Formula & Space group & Case & Functional & Mean atomic volume [Å^3/atom] & lab value \\
\hline
Tl2Zr(BO3)2 & R-3 & treated as non-magnetic & r²SCAN+rVV10 & 19.1 & - \\
Ta3VOs2Ge3 & Ima2 & - & r²SCAN & 15.3 & - \\
manganese(II) fluoride & P-31m & - & GGA-PBE & 13.2 & MnF2 (P42/mnm): volume = 13.11 Å³/atom (diffraction) \\
antimony trisulfide & Pna2_1 & - & r²SCAN+rVV10 & 27.4 & Sb2S3 (Pnma): volume = 24.30 Å³/atom (diffraction) \\
NaNi3CoO8 & P-3m1 & - & r²SCAN+rVV10 & 10.1 & - \\
BaMg2P2 & P-3m1 & - & HSEsol & 24.5 & - \\
BaMn3O4 & P2_1 & - & r²SCAN+U & 15.8 & - \\
CaPt6B3 & P-6m2 & - & r²SCAN & 15.6 & - \\
iodine & I4/mmm & - & r²SCAN+D3 & 38.7 & I (Cmce): volume = 42.63 Å³/atom (diffraction) \\
TlSbF6 & R-3m & - & r²SCAN & 16.7 & - \\
K2NaTaSe6 & P-42m & - & r²SCAN & 30.5 & - \\
Si2H6ClF & P21 & - & r²SCAN+D4 & 15.1 & - \\
TiNb2Mo & Immm & - & r²SCAN & 17.1 & - \\
Li2Mg5Ni3O10 & P-1 & - & HSE & 8.9 & - \\
Ta7Os2B4 & Immm & - & GGA-PBE & 13.4 & - \\
Li4RhO4 & P4_2/mcm & - & r²SCAN & 11.1 & - \\
NiAs-type chromium monotelluride & - & - & r²SCAN & 23.8 & volume = 21.31 Å³/atom (diffraction) \\
CsCuZn2Se3 & P63/mmc & - & HSE & 25.5 & - \\
Al2SiS & Pna2_1 & - & r²SCAN & 21.6 & - \\
NaMnVO4 & R-3 & - & r²SCAN+U & 14.4 & NaMnVO4 (Pnma): volume = 12.49 Å³/atom (293 K, diffraction) \\
A-site-ordered perovskite CaCu3V4O12 & - & - & r²SCAN & 9.6 & volume = 9.66 Å³/atom (diffraction) \\
NaOH·2H2O & Cm & - & r²SCAN+rVV10 & 9.2 & - \\
LaMnOsO6 & P312 & - & r²SCAN+U & 13.0 & - \\
K3PdH5 & P4/mbm & - & GGA-PBE & 18.0 & volume = 17.83 Å³/atom (diffraction) \\